Simulation summary

[DFT (r2SCAN)] rhombohedral As₂CaGa₂ (R-3m, rhombohedral) (remark: without LO-TO splitting): highest zone-center phonon = 283 cm⁻¹
[SevenNet-l3i5+D3(BJ) (machine-learned potential)] CuAu-type copper indium disulfide, +3% (110) biaxial strain, out-of-plane dimension fixed (remark: without LO-TO splitting): highest zone-center phonon = 273 cm⁻¹; vs expt.: unstrained CuInS2 (I-42d): highest zone-centre phonon 328 cm⁻¹ (infrared spectroscopy)
[DFT (PBEsol)] hexagonal Cr₃N (P6₃22, hexagonal) (remark: without LO-TO splitting): highest zone-center phonon = 702 cm⁻¹
[SevenNet-l3i5+D3(BJ) (machine-learned potential)] rhombohedral CdHgSeTe (R3m, rhombohedral), under biaxial strain of +2% in the (0001) plane (remark: without LO-TO splitting): highest zone-center phonon = 162 cm⁻¹
[PET-OMat-S (machine-learned potential)] Tl3BiTe4 (I4/mmm) (remark: without LO-TO splitting): highest zone-center phonon = 92 cm⁻¹
[DFT (r2SCAN)] monoclinic NbY₄Zn₆Zr (C2/m, monoclinic) (remark: without LO-TO splitting): highest zone-center phonon = 195 cm⁻¹
[hybrid DFT (HSE06)] Be2CdZn2S5 (R3m) (remark: without LO-TO splitting): highest zone-center phonon = 640 cm⁻¹
[DFT (LDA)] C2HgN2S2 (C2/m) (remark: without LO-TO splitting): highest zone-center phonon = 2106 cm⁻¹; vs expt.: highest zone-centre phonon 2112 cm⁻¹ (Raman spectroscopy)
[DFT (LDA)] TaPt (P4/mmm) (remark: without LO-TO splitting): highest zone-center phonon = 164 cm⁻¹
[r2SCAN+rVV10] tetragonal CdCoS₂ (P-4m2, tetragonal) (remark: not the ground state; without LO-TO splitting): highest zone-center phonon = 311 cm⁻¹
[GFN1-xTB (tight binding)] Cu2ZnI4 (P-42m) (remark: without LO-TO splitting): highest zone-center phonon = 186 cm⁻¹
[DFT (PBEsol)] pyrochlore lutetium hafnate (Fd-3m, cubic) (remark: without LO-TO splitting): highest zone-center phonon = 795 cm⁻¹
[PET-OMat-S (machine-learned potential)] SrAl2Sb2 (R-3m) (remark: without LO-TO splitting): highest zone-center phonon = 388 cm⁻¹
[DFT (PBEsol)] MgCdS2 (P4/mmm) (remark: without LO-TO splitting): highest zone-center phonon = 274 cm⁻¹
[SevenNet-l3i5 (machine-learned potential)] tetragonal B₂CTe (I-42d, tetragonal) (remark: doubtful: it relaxed to a cell whose proportions differ from the given one's by over 8%; without LO-TO splitting): highest zone-center phonon = 800 cm⁻¹
[DFT (r2SCAN)] orthorhombic Al₄GaN₅ (Immm, orthorhombic), +3% uniaxial deformation along [010] (remark: without LO-TO splitting): highest zone-center phonon = 813 cm⁻¹